We ran DSH on a neutral lithium-site vacancy (VLi) in ordered Cs1.5Li1.5As (R-3m, no. 166) (calculated in a cell of 32 atoms) (remark: doubtful) and found that its calculated largest gap near EF is 1.091 eV and its calculated highest occupied to lowest unoccupied eigenvalue gap is 1.091 eV.

When a neutral molybdenum-site vacancy (VMo) (site 2 of 3) in NbMo3SSe7 (P3m1, no. 156) (calculated in a cell of 36 atoms) is calculated with r2SCAN+rVV10, the near-Fermi-level density of states (DOS, window half-width ≈ 0.4 eV) is 0.390 states/eV per atom.

When thallium-site aluminum (AlTl) in lithium silver thallium chloride Li2AgTlCl6 (R3, no. 146) (1 of 4 replaced) is calculated with r2SCAN meta-GGA, the substitution energy E_sub is -3.39 eV.

We ran vdW-DF2 on a neutral Au-on-Si antisite in AuCuSi2 (P2/m) (32-atom cell) and found that its near-Fermi-level density of states (DOS, window half-width ≈ 0.4 eV) is 0.225 states/eV per atom.

When the cesium copper chromium telluride Cs2Cu2CrTe4 (C2/m, no. 12) is calculated with SevenNet-0 (machine-learned potential), the mean atomic volume is 31.5 Å3/atom.

We ran r2SCAN+D3(BJ) on SnI2O6F2 (P21) and found that its mean atomic volume is 14.7 Å3/atom. In the lab, SnI2O6F2 (P21) shows a volume of 14.82 Å³/atom (293 K, diffraction).

We ran HSE06 hybrid DFT on a (110) slab of palladium telluride Pd8Te (I4/mmm, no. 139) (11.7 Å thick film) and found that its calculated VBM–CBM gap is 0.00 eV.

When a (110) slab of tantalum vanadium tungsten silicide TaVWSi6 (Fmm2, no. 42) (7.9 Å thick film) is calculated with DFT (PBEsol), the near-Fermi-level density of states (DOS, window half-width ≈ 0.2 eV) is 0.491 states/eV per atom.

We ran PBEsol+DMFT on molybdenum-site platinum (PtMo) in 2H-MoSe2 (1 of 8 replaced) and found that its largest lasting magnetic moment of any d shell in the paramagnetic regime is 0.091 μB and its largest unscreened (instantaneous) d-shell local moment is 1.779 μB.

We ran r2SCAN meta-GGA on platinum-site zinc (ZnPt) in Ti-Pt compound Ti3Pt (Pm-3n, no. 223) (1 of 8 replaced) and found that its near-Fermi-level density of states (DOS, window half-width ≈ 0.4 eV) is 1.150 states/eV per atom.

We ran HSE06 hybrid DFT on Sc7TiMo2Al6 (C2) and found that its calculated VBM–CBM gap is 0.00 eV.

We ran r2SCAN meta-GGA on a neutral platinum-site vacancy (VPt) in Zr-Pt-Ga compound ZrPtGa (P63/mmc, no. 194) (calculated in a cell of 36 atoms) and found that its near-Fermi-level density of states (DOS, window half-width ≈ 0.4 eV) is 0.552 states/eV per atom.